Simulation summary

At the HSE06 hybrid DFT level, zinc-blende CdTe (F-43m) (-1% uniaxial strain along [111]) shows a theoretical lowest direct bandgap of 1.377 eV. Experiment gives unstrained CdTe (zinc blende, F-43m) a band gap of 1.5 eV.
At the r2SCAN meta-GGA level, monoclinic ordered Al0.25In0.75N (Cm, monoclinic) (-2.25% biaxial strain in (010), no Poisson relaxation) shows a theoretical lowest direct bandgap of 0.992 eV.
According to GGA-PBE, MnP-type CrP (under biaxial strain of -1.5% in the (100) plane) has a volume per atom of 11.9 Å^3/atom. In experiments on unstrained CrP (Pnma), the volume is 12.47 Å³/atom (diffraction).
At the GGA-PBE level, orthorhombic SrMgB8 (Pmn21, orthorhombic) shows a theoretical density of 3.316 g/cm^3, an average nearest-neighbor distance of 1.898 Å, a cell length a of 4.425 Å, a cell length b of 5.573 Å, a cell length c of 8.059 Å and an average distance from the Sr site to its 15 nearest neighbors of 2.818 Å.
At the r2SCAN meta-GGA level, hexagonal La5Pb3C (P63/mcm, hexagonal) (remark: doubtful) shows a DOS near E_F (about ±0.4 eV) of 0.693 states/eV per atom.
At the PET-OMat-S (machine-learned potential) level, rhombohedral Cs4HfGeCl12 (R-3m, rhombohedral) shows a volume per atom of 33.7 Å^3/atom.
At the GGA-PBEsol level, tetragonal Ca2Mn2N (P4/mmm, tetragonal) (under biaxial strain of +1% in the (001) plane) shows a net magnetic moment μ of 0.00 μB/atom.
At the r2SCAN+D3(BJ)-ATM level, rhombohedral CdCl2 (R-3m, rhombohedral) (under biaxial strain of +1% in the (0001) plane) shows a total (electronic + ionic) dielectric constant of 6.5.
At the MACE-MPA-0 (machine-learned potential) level, orthorhombic ordered Ge0.5Si0.5O2 (C2221, orthorhombic) (under biaxial strain of -0.5% in the (010) plane) shows a strain-induced change in total energy of 0.102 meV/atom and an avg. in-plane stress (+ = tension) of -0.205 GPa.
At the RPBE level, rhombohedral ordered Sn0.25Si0.75 (R3m, rhombohedral) (remark: without LO-TO splitting) shows a highest phonon wavenumber at q = 0 (without LO–TO splitting) of 460 cm^-1.
At the r2SCAN meta-GGA level, FeSi-type RhSi shows a lowest zone-center optical phonon frequency (negative if imaginary) of 113.2 cm^-1.
According to PBE+D3, trigonal In3P2As (P3m1, trigonal) (under biaxial strain of -1% in the (0001) plane) has a strain-induced change in total energy of 2.180 meV/atom and an avg. in-plane stress (+ = tension) of -1.314 GPa.
At the GGA-PBEsol level, orthorhombic ordered Hf0.25Zr0.5Ti0.25O2 (C222, orthorhombic) (under biaxial strain of +3.6% in the (001) plane) shows a volume per atom of 13.7 Å^3/atom.
According to r2SCAN meta-GGA, Bi2Sc2Se3Te3 (Cm) has a theoretical lowest direct bandgap of 0.631 eV.
At the rev-vdW-DF2 level, Bi2SbGaTe6 (Cm) (+1.5% biaxial strain in the (100) plane, other dimensions held) shows an average nearest-neighbor distance of 2.974 Å, a shortest Sb–X distance (X in the first shell) of 2.987 Å and a longest Sb bond length in the first coordination shell of 3.312 Å.
At the GGA-PBE level, hexagonal TiTaAlC (P-6m2, hexagonal) (under 8 GPa pressure) shows a DOS near E_F (about ±0.2 eV) of 0.323 states/eV per atom.
At the PW91 level, RhCo (Cmmm) shows a DOS near E_F (about ±0.2 eV) of 1.453 states/eV per atom, a mean magnitude of the group velocity on the Fermi surface of 3.443 10⁵ m/s, a spin polarization near E_F of -40.77 % and a largest on-site spin moment of 1.914 μ_B.
According to rev-vdW-DF2, tetragonal ordered PbZr0.5Ti0.5O3 (P4mm, tetragonal) (under biaxial strain of -1% in the (100) plane) has an orientationally averaged effective hole mass (harmonic average) of 0.536 m_e, a strain-induced change in total energy of 1.815 meV/atom and an avg. in-plane stress (+ = tension) of -2.153 GPa.
According to r2SCAN meta-GGA, CaZrSi2 (Amm2) has a volume per atom of 20.0 Å^3/atom.
At the r2SCAN meta-GGA level, orthorhombic CrTaO4 (Cmmm, orthorhombic) shows a largest on-site spin moment of 2.861 μ_B.
According to PET-OMat-S (machine-learned potential), MgTe3 (P-421m) has a volume per atom of 35.5 Å^3/atom.
According to GGA-PBE, rhombohedral MnP2FeO6 (R3, rhombohedral) (-1.5% biaxial strain in (0001), no Poisson relaxation) has a net magnetic moment μ of 0.10 μB/atom.
At the MACE-MPA-0 (machine-learned potential) level, SrCaRu2O6 (Amm2) (+1.6% uniaxial strain along [001]) shows a strain-induced change in total energy of 1.379 meV/atom and an axial stress under uniaxial loading (tensile positive) of 2.306 GPa.
At the r2SCAN meta-GGA level, a sheet of WSSe (+2% uniaxial strain along a shortest lattice vector) (remark: doubtful) shows an orientationally averaged effective hole mass (harmonic average) of 2.224 m_e.
According to GGA-PBEsol, tetragonal NiAg2Cu4 (I4mm, tetragonal) (under biaxial strain of -1.5% in the (001) plane) has a cell length a of 2.720 Å, a cell length c of 23.96 Å, a theoretical density of 9.903 g/cm^3, an average nearest-neighbor distance of 2.513 Å, a shortest Ni–X distance (X in the first shell) of 2.428 Å and a longest Ni bond length in the first coordination shell of 2.430 Å.
At the GGA-PBEsol level, tetragonal CaMgS2 (P4/mmm, tetragonal) shows a conduction-band effective mass of 0.33 m_e.
At the GGA-PBEsol level, cubic Cs2SnBr6 (Fm-3m, cubic) (lattice fixed to that of Cs2SnI6) (remark: doubtful) shows a Voigt-Reuss-Hill Poisson ratio ν_VRH of 0.288.
At the PBE+D3(BJ) level, monoclinic MoReP2Cl2 (Cm, monoclinic) shows a volume per atom of 17.5 Å^3/atom.
According to GGA-PBEsol, a nanosheet of ordered HfPtSe1.5S2.5 (biaxially strained in plane by +1.5%) has an average nearest-neighbor distance of 2.480 Å, a z_max − z_min of the atomic positions of 3.101 Å, a shortest Se–X distance (X in the first shell) of 2.474 Å and a longest Se bond length in the first coordination shell of 2.675 Å.
According to GGA-PBEsol, trigonal ordered Na0.5Li0.5S (P3m1, trigonal) (under biaxial strain of +0.5% in the (0001) plane) has a volume per atom of 19.1 Å^3/atom.
According to r2SCAN+SOC, Ta3SiGe4 (P-43m) has a DOS near E_F (about ±0.2 eV) of 0.696 states/eV per atom.
At the GGA-PBEsol level, orthorhombic ZrSnO4 (Cmmm, orthorhombic) shows a total (electronic + ionic) dielectric constant of 19.4.